Crystal & Space group & System & Functional & Remark & Result & lab value \\
\hline
Li3SbNi2O6 & C2/m & (010) surface, 8.9 Å film & HISS & doubtful: it includes the strain energy of another functional's geometry & surface energy 1.31 J/m² & - \\
TiTaRu6 & P4/mmm & neutral C_{i} defect, 32 atoms per supercell, pure elements as reference & GGA-PBEsol & - & formation energy -0.88 eV & - \\
HfS2Br2 & - & Te_{S} defect (site 2 of 2) in a sheet, 1 out of 12 & r²SCAN & - & ionization potential 6.13 eV & - \\
BaPb3O4 & Pm & - & HSE06+D3 & - & volume 19.5 Å³ per atom & - \\
YTaN2O & Pmc21 & neutral V_{N} defect (site 1 of 2), simulation box of 40 atoms & HSE & - & calculated widest gap near the Fermi level 1.633 eV; calculated gap between filled and empty levels 0.000 eV & undoped YTaN2O (alloy, Pnma): band gap = 2.1 eV (diffuse reflectance) \\
Ga4Al2AsSb5 & P1 & neutral V_{Sb} defect (site 5 of 5), 36 atoms per supercell, pure elements as reference & r²SCAN & - & formation energy 3.25 eV & - \\
BeZnS2(110) surface & Pmn21 & 9.7 Å thick & SCAN & doubtful: it includes the strain energy of another functional's geometry & surface energy 1.18 J/m² & - \\
Y4Ru3Rh & P4/mmm & neutral V_{Rh} defect, simulation box of 32 atoms & HSEsol & - & density of states within about 0.4 eV of the Fermi level 0.477 states/eV per atom & - \\
Sb2STe2 & P2/m & atomically thin sheet, 1L nanosheet & HSE06+D3 & - & electron affinity 4.57 eV & - \\
CsCuSe & Cmcm & - & GGA-PBEsol & - & formation energy -0.69 eV per atom & - \\
CaAuGa(001) surface & C2/m & 10.7 Å thick & r²SCAN & - & surface energy 0.65 J/m² & - \\
Y2ScGa2 & P4/mbm & Sn_{Ga} defect, 1 out of 12 & GGA-PBEsol & - & density of states within about 0.4 eV of the Fermi level 0.969 states/eV per atom & - \\